Benchmark for FeVO4 (Cmcm)

Volume
- calculated, DFT-LDA: 10.97 Å³/atom
- calculated, r2SCAN meta-GGA: 11.85 Å³/atom
- calculated, HSE06 hybrid DFT: 11.93 Å³/atom
- calculated, r²SCAN+U+rVV10: 11.77 Å³/atom
- calculated, MACE-MPA-0 (machine-learned potential): 12.7 Å³/atom
- calculated, PET-OMat-S (machine-learned potential): 12.44 Å³/atom
- calculated, DFT (PBE): 12.31 Å³/atom
- calculated, PBE+U: 12.45 Å³/atom
- calculated, r²SCAN+U: 11.94 Å³/atom
- calculated, DFT (PBEsol): 11.71 Å³/atom
- expt.: 11.86 Å³/atom (diffraction)